Computed values

* GaNiCo2 in P4/mmm: MACE-MPA-0 (machine-learned potential) cell volume per atom 11.6 Å³/atom
* CaWO4 in R-3m: PBEsol+U cell volume per atom 11.1 Å³/atom [experiment: CaWO4 (I41/a): volume = 13.02 Å³/atom (298 K, diffraction)]
* WVS3Se in P3m1, 4 GPa: r²SCAN+D3(BJ)-ATM cell volume per atom 17.2 Å³/atom
* MgSn2O3 in Pmn21: r²SCAN+D3(BJ) cell volume per atom 18.5 Å³/atom